DFT results

| crystal | space group | system | experiment | theory | remark | result |
|---|---|---|---|---|---|---|
| SrCa5S6 | C2/m | - | - | rSCAN | doubtful: it includes the strain energy of another functional's geometry | heat of formation -2.44 eV/atom |
| NbAs | I41md | +2.4% biaxial strain in the (100) plane, other dimensions held | unstrained NbAs (non-centrosymmetric body-centred tetragonal (NbAs type), I41md): highest zone-centre phonon 268.2 cm⁻¹ (single crystal, 300 K, polarized micro-Raman) | PET-MAD-S 1.6 (machine-learned potential) | without LO-TO splitting | top zone-centre optical mode 251 1/cm |
| GaAlB2N4 | Amm2 | -0.75% biaxial strain in the (001) plane | - | hybrid DFT (HSE06) | - | cell volume per atom 8.1 Å3/atom |
| In1 O1 | I4/mmm, No. 139 | (001) plane strained biaxially by -1% | - | DFT-LDA | - | cell volume per atom 17.4 Å3/atom |
| Br6 In1 Rb1 Zn1 | P312, No. 149 | - | - | hybrid DFT (HSE06) | - | heat of formation -1.24 eV/atom |
| 2H-CuAlO2 | P6_3/mmc, No. 194 | P = 8 GPa | CuAlO2 (P63/mmc) at ambient pressure: volume 9.99 Å³/atom (diffraction) | DFT (PBEsol) | - | cell volume per atom 9.5 Å3/atom |
| Ag1 Mg1 Pd1 Zn1 | F-43m, No. 216 | - | - | DFT (PBEsol) | - | cell volume per atom 15.3 Å3/atom |
| Au1 Cu4 Pd1 | F-43m, No. 216 | - | - | hybrid DFT (HSE06) | - | bulk elastic modulus 137 GPa |